DFT results

| formula | space group | system | theory | remark | result | observed |
|---|---|---|---|---|---|---|
| Cd2ZnS2Se | I-4m2 | - | PET-OMAD-S (machine-learned potential) | - | enthalpy of formation -0.65 eV/atom | - |
| Al$_2$Co | I4/mmm, #139 | - | PBE | - | density of states within about 0.2 eV of the Fermi energy 0.494 states/eV per atom; mean magnitude of the group velocity on the Fermi surface 3.190 10⁵ m/s; Hill shear modulus 64.38 GPa; Hill Young's modulus E$_H$ 167.8 GPa; directionally averaged bare plasma frequency 3.470 eV; ħω_p,ab 3.752 eV | - |
| NaSrTa2O6 | Cmmm | +1% biaxial strain in the (001) plane | PET-OMAD-S (machine-learned potential) | doubtful | mean atomic volume 12.8 A^3/atom | - |
| NiHgF$_3$ | Pm$\bar{3}$m, #221 | - | PBE | - | density of states within about 0.2 eV of the Fermi energy 0.468 states/eV per atom; spin polarization P close to the Fermi level 6.70 %; largest local magnetic moment (spin contribution) 1.781 μ_B | - |
| Ag$_2$PbO$_2$ | C2/c, #15 | (001) plane strained biaxially by -4.5%, remaining dimensions unchanged | PBE | - | conduction-band effective mass 0.44 m0 | - |
| Fe$_2$Co$_3$Ni$_3$ | P$\bar{4}$m2, #115 | - | PBEsol | - | density of states within about 0.2 eV of the Fermi energy 0.791 states/eV per atom; spin polarization P close to the Fermi level -57.40 %; largest local magnetic moment (spin contribution) 2.772 μ_B | - |
| rock-salt SrTe | Fm-3m | +1.6% biaxial strain in the (001) plane | GW (G0W0@PBE) | - | calculated band-gap energy 2.76 eV | unstrained SrTe (Fm-3m): smallest direct gap 3.6 eV (optical spectroscopy) |
| Li4CoAuIn2 | R3m | - | r²SCAN+rVV10 | - | density of states within about 0.2 eV of the Fermi energy 0.391 states/eV per atom; spin polarization P close to the Fermi level -24.48 %; largest local magnetic moment (spin contribution) 1.835 μ_B | - |
| BaSrPbZrO6 | F-43m | - | HSE06@PBE | - | calculated lowest direct bandgap 4.263 eV | - |
| Ag2In | P63/mmc | - | PBEsol | - | mean atomic volume 18.7 A^3/atom | - |
| Cs2PtC2 | P-3m1 | +4.5% uniaxial strain along [0001] | SCAN | - | mean atomic volume 29.7 A^3/atom | unstrained Cs2PtC2 (P-3m1): volume 28.71 Å³/atom (diffraction) |
| Dy$_4$NiAs | P4/mcc, #124 | - | PBE | - | mean atomic volume 24.8 A^3/atom | - |
| WMoS2Se2 | P-6m2 | - | PET-OMAD-S+D3(BJ) (machine-learned potential) | - | Hill shear modulus 50.99 GPa; Hill Young's modulus E$_H$ 125.8 GPa; C$_{11}$ 226.1 GPa; C$_{12}$ 62.70 GPa; C$_{13}$ 23.47 GPa; C$_{33}$ 102.6 GPa | - |
| NbW2MoSe8 | Pmm2 | +1.5% biaxial strain in the (010) plane, other dimensions held | r²SCAN+D3(BJ) | - | average nearest-neighbor distance 2.545 angstrom; minimum distance from W to its nearest neighbors 2.532 angstrom; first-shell W bond distance (max.) 2.553 angstrom | - |
| Ba$_2$TiRuO$_6$ | Fm$\bar{3}$m, #225 | - | HSE06 | - | largest local magnetic moment (spin contribution) 1.169 μ_B | - |
| Li$_2$In$_3$Sn$_2$Pb | Pmmm, #47 | (001) plane strained biaxially by +1.5%, remaining dimensions unchanged | PBE | - | total DOS at the Fermi energy 0.477 states/eV per atom; direction-averaged in-plane stress σ$_{ip}$ (positive for tension) 1.107 GPa | - |
| 1T-SnSSe | - | - | PBE+D3(BJ) | - | mean atomic volume 23.9 A^3/atom | - |
| Mg$_2$Cu$_3$Au | R$\bar{3}$m, #166 | - | SevenNet-0 (machine-learned potential) | - | Hill shear modulus 31.14 GPa; Hill Young's modulus E$_H$ 84.67 GPa; C$_{11}$ 141.7 GPa; C$_{12}$ 73.97 GPa; C$_{13}$ 78.02 GPa; C$_{33}$ 161.5 GPa | - |
| ZrSiS | P4/nmm, #129 | (001) in-plane biaxial strain of +2.4% | r²SCAN | - | lowest zone-centre optic mode frequency (negative when imaginary) 122.9 cm^-1 | - |
| Ti3GeO8 | Pm | -2% uniaxial strain along [010] | PBEsol | doubtful: the k-points may have missed a band edge, or a crossing of bands | conduction-band effective mass 1.95 m0 | - |
| ReTe$_2$ | - | ultrathin sheet | LDA | - | density of states within about 0.2 eV of the Fermi energy 0.704 states/eV per atom | - |
| CsKSe | F$\bar{4}$3m, #216 | - | r²SCAN+D4 | - | enthalpy of formation -1.23 eV/atom | - |
| enargite Cu$_3$AsS$_4$ | - | (001) in-plane biaxial strain of +1% | PBE+D3(BJ) | - | calculated band-gap energy 0.00 eV | unstrained Cu3AsS4 (Pmn21): band gap 1.24 eV |
| HgAg$_6$Cl$_8$ | Fm$\bar{3}$m, #225 | - | PET-OMat-S (machine-learned potential) | without LO-TO splitting | highest phonon wavenumber at q = 0 (without LO–TO splitting) 201 cm^-1 | - |